Within DFT-PBEsol, monoclinic Ag2CdSiSe2Te2 in No. 7 is found to have a calculated band gap of 0.16 eV.
Within PBEsol+D3(BJ), trigonal Hg7Ag2 in No. 162 (in the unit cell of Au7Ag2) is found to have a calculated band gap of 0.00 eV.
Within N12-SX, 1T-niobium diselenide is found to have a calculated band gap of 0.00 eV. Measurements on NbSe2 (P63/mmc) find a band gap of 0 eV (a metal, no gap).
Within DFT-HSE06, monoclinic Fe2Co5Ni5 in No. 12 (+1% biaxial strain parallel to (010)) is found to have a calculated band gap of 0.00 eV.
Within DFT-HSE06, Ba3OS2 in P-3m1 (P-3m1 order with 17% unlike pairs) is found to have a calculated band gap of 3.03 eV.
monoclinic PbSnMgTe3 in No. 12 (ordering with C2 symmetry, 57% of pairs unlike) was studied in M11 (remark: doubtful: a label or description may not fit the structure that was computed), where its calculated band gap equals 4.82 eV.
Within DFT-PBEsol, PrMo2Si2C in P4/mmm (-1.5% biaxial strain in the (001) plane) (remark: 4f levels left out) is found to have a calculated band gap of 0.00 eV.
hexagonal PtCd15 in No. 187 was studied in optB88-vdW, where its calculated band gap equals 0.00 eV.
cubic ScNi4Zn in No. 216 was studied in HISS, where its calculated band gap equals 0.00 eV.
cubic Ba2TiTaO6 in No. 225 (at 1.5 GPa) was studied in DFT-HSE06, where its calculated band gap equals 0.00 eV.
Within TPSS, YSi2 in P6/mmm is found to have a calculated band gap of 0.00 eV. Measurements on YSi2 (phase not stated) find a band gap of 0 eV (metallic, no gap).
orthorhombic trinickel diselenide in No. 63 was studied in SOGGA, where its calculated band gap equals 0.00 eV.